crystal	symmetry	system	functional	remark	result	experimental value
Ru$_4$Ge$_3$Si	R3, rhombohedral	-1% biaxial strain parallel to (0001)	PBE	doubtful: the gap is so narrow that the bands may be crossed or inverted	computed minimum direct band gap 0.246 eV	-
Bi2RuFeO6	Pmm2	-	AM05	doubtful	electronic density of states near the Fermi level (within about 0.2 eV) 0.428 states/eV per atom; degree of spin polarisation around E$_F$ -58.51 %; maximum spin magnetic moment on a single atom 3.572 Bohr magnetons	-
CdCl$_2$	Pnnm, orthorhombic	-	PET-MAD-S 1.6 (machine-learned potential)	-	volume per atom 24.9 Å^3/atom	CdCl2 (R-3m): volume = 24.94 Å³/atom (diffraction)
PtTe	R-3m	-	LDA	-	electronic density of states near the Fermi level (within about 0.2 eV) 0.491 states/eV per atom; average electron speed at the Fermi level 7.978 10⁵ m/s	-
TiO2-II	Pbcn	+1.6% uniaxial strain along [001], other dimensions held	GFN1-xTB (tight binding)	-	hole effective mass m$_h$* harmonically averaged over directions 1.152 m_e; ΔE vs. the undeformed cell 2.077 meV per atom; uniaxial stress (tension positive) 4.424 GPa	unstrained TiO2 (anatase, I41/amd): hole mass = 0.8 m_e (298 K)
CuBiSe2	R-3m	-	PET-OMat-S (machine-learned potential)	-	volume per atom 22.6 Å^3/atom	-
β-SnF$_2$	P2$_1$2$_1$2$_1$, orthorhombic	-	WC	-	computed energy gap 3.14 eV	-
InGaS$_2$	R3m, rhombohedral	-	PBE+D3(BJ)	-	ρ 4.348 g/cm^3; mean NN distance 2.445 angstrom; cell parameter a 3.730 angstrom; lattice parameter c 23.65 angstrom; average S-site bond length (3 nearest neighbors) 2.445 angstrom	-
MnZnTe2	P-6m2	-	MACE-MPA-0 (machine-learned potential)	without LO-TO splitting	top zone-centre optical mode 182 1/cm	-
MoS2	-	sheet, -1.2% biaxial strain in its plane	HSE06@PBE	-	computed minimum direct band gap 2.323 eV	-
LiSrAlF$_6$ (LiSAF)	-	using the LiCaAlF$_6$ cell parameters	PBE	doubtful	hole effective mass m$_h$* harmonically averaged over directions 4.572 m_e	-
YInAlN3	P4mm	at 12 GPa	MACE-MPA-0 (machine-learned potential)	-	volume per atom 11.7 Å^3/atom	-
cubic Laves phase MgZn$_2$	-	Fd-3m input geometry	PBE	-	formation enthalpy -0.13 eV atom⁻¹	MgZn2 (ε): formation enthalpy = -32.7 kJ/mol, or -0.113 eV/atom
Ag$_2$Cl	P$\bar{3}$m1, trigonal	-	PET-OMat-S (machine-learned potential)	-	elastic stiffness constant C$_{44}$ 8.77 GPa; ν (Hill average) 0.413; polycrystalline P-wave velocity 3.057 km/s; shear sound speed (polycrystalline) 1.174 km/s; Θ$_D$ (elastic) 145.9 K	-
Cu$_2$NiSe$_3$	P$\bar{6}$m2, hexagonal	at a pressure of 4.5 GPa	r2SCAN	-	electronic density of states near the Fermi level (within about 0.4 eV) 0.556 states/eV per atom; degree of spin polarisation around E$_F$ -32.87 %; maximum spin magnetic moment on a single atom 0.686 Bohr magnetons	-
fluorite-type LuH$_2$	Fm$\bar{3}$m, cubic	-	PET-MAD-S 1.6 (machine-learned potential)	without LO-TO splitting	top zone-centre optical mode 1244 1/cm	highest zone-centre phonon = 1200 cm⁻¹ (powder, Raman spectroscopy)